{"compound": "ScIn2AlN4", "space_group": "R3m", "system": "-1% biaxial strain in the (0001) plane", "method": "GGA-PBEsol", "atomic volume [A^3/atom]": 11}
{"compound": "Hf4N4SO", "space_group": "Cmmm", "method": "r²SCAN", "atomic volume [A^3/atom]": 19}
{"compound": "fergusonite LuNbO4", "space_group": "C2/c", "method": "GGA-PBEsol", "atomic volume [A^3/atom]": 12}
{"compound": "Mg1 Pt1 Ti1 Zn1", "space_group": "F-43m", "method": "r²SCAN", "atomic volume [A^3/atom]": 16}
{"compound": "Cs1 Nb1 S2", "space_group": "P-6m2", "method": "HSE03", "atomic volume [A^3/atom]": 22}
{"compound": "Ca1 Cl4 Fr2", "space_group": "I4/mmm", "method": "GGA-PBEsol", "atomic volume [A^3/atom]": 35}
{"compound": "Nb2 S1 Se3", "space_group": "P3m1", "method": "BEEF-vdW", "atomic volume [A^3/atom]": 23}
{"compound": "Pb7 Sn3", "space_group": "C2/m", "method": "LDA", "atomic volume [A^3/atom]": 28}
{"compound": "Al1 Co2 Cu1", "space_group": "I4/mmm", "method": "HISS", "remark": "doubtful: the cell isn't fully relaxed", "atomic volume [A^3/atom]": 13}
{"compound": "Au3 K1 Na2 P1 Sb1", "space_group": "R3m", "method": "WC", "atomic volume [A^3/atom]": 25}
{"compound": "wolframite-type magnesium molybdate", "system": "pressure: 2 GPa", "method": "HSE", "atomic volume [A^3/atom]": 11, "experiment": "MgMoO4 (C2/m) at ambient pressure: volume 13.23 Å³/atom (293 K, diffraction)"}
{"compound": "Ge1 Si3", "space_group": "P2/m", "method": "GFN1-xTB (tight binding)", "atomic volume [A^3/atom]": 23}
{"compound": "Ba2 F1 N1", "space_group": "R-3m", "system": "pressure: 4 GPa", "method": "r²SCAN", "atomic volume [A^3/atom]": 21}
{"compound": "Co3 Hf1 In3 Zn3 Zr2", "space_group": "Imm2", "system": "+1.5% (001) biaxial strain", "method": "r2SCAN+SOC", "atomic volume [A^3/atom]": 16}
{"compound": "powellite (calcium molybdate)", "system": "+1.5% [110] uniaxial strain", "method": "GGA-PBEsol", "atomic volume [A^3/atom]": 13, "experiment": "unstrained CaMoO4 (I41/a): volume 12.98 Å³/atom (diffraction)"}
{"compound": "Cd1 F6 Hf1", "space_group": "Fm-3m", "method": "r²SCAN", "atomic volume [A^3/atom]": 19}
{"compound": "Al8 Ba1 Ca3", "space_group": "P3m1", "method": "r²SCAN", "atomic volume [A^3/atom]": 22}
{"compound": "Al1 Ga2 Pd2 Y1", "space_group": "P-3m1", "method": "PET-OMat-S (machine-learned potential)", "atomic volume [A^3/atom]": 18}
{"compound": "tetragonal indium monotelluride", "method": "HISS", "atomic volume [A^3/atom]": 33, "experiment": "InTe (Fm-3m): volume 29.22 Å³/atom (diffraction)"}
{"compound": "Al2 Ga1 N3", "space_group": "I4/mmm", "system": "-1.6% (001) biaxial strain", "method": "LDA", "atomic volume [A^3/atom]": 8}
{"compound": "In2Au2Sn", "space_group": "P-3m1", "method": "MACE-MPA-0 (machine-learned potential)", "atomic volume [A^3/atom]": 25}
{"compound": "Cd3 Te4 Zn1", "space_group": "R3m", "method": "r²SCAN", "atomic volume [A^3/atom]": 34}
{"compound": "Au2 Nb1 Ta1", "space_group": "P4/mmm", "method": "r²SCAN", "atomic volume [A^3/atom]": 17}
{"compound": "Cd4 Mg1 Se1 Te4", "space_group": "R3m", "method": "HSE", "atomic volume [A^3/atom]": 34}
{"compound": "Al1 V3", "space_group": "P4/mmm", "method": "TM", "atomic volume [A^3/atom]": 14}
{"compound": "Ga2 Ir1", "space_group": "Immm", "method": "rev-vdW-DF2", "atomic volume [A^3/atom]": 15, "experiment": "Ga2 Ir1 (Cmcm): volume 15.32 Å³/atom (diffraction)"}
{"compound": "Hf2 Mo2 V1", "space_group": "R-3m", "system": "+3.6% [11-20] uniaxial strain", "method": "HSE", "atomic volume [A^3/atom]": 17}
{"compound": "ZrNI", "space_group": "P4/nmm", "method": "LDA+SOC", "atomic volume [A^3/atom]": 21}
{"compound": "Ba1 Ni4 Si4 Sr3", "space_group": "I4mm", "method": "PET-OMAD-S (machine-learned potential)", "atomic volume [A^3/atom]": 23}
{"compound": "Ge5 Si1 Sn4", "space_group": "R3m", "method": "GGA-PBEsol", "atomic volume [A^3/atom]": 27}
{"compound": "Al1 O4 W1", "space_group": "C2/m", "system": "+1% (001) biaxial strain", "method": "r²SCAN", "atomic volume [A^3/atom]": 10, "experiment": "unstrained Al1 O4 W1 (C2/m): volume 9.78 Å³/atom (diffraction)"}
{"compound": "Ga3 Hf2 N3 Zr4", "space_group": "P1", "method": "GAM", "atomic volume [A^3/atom]": 16}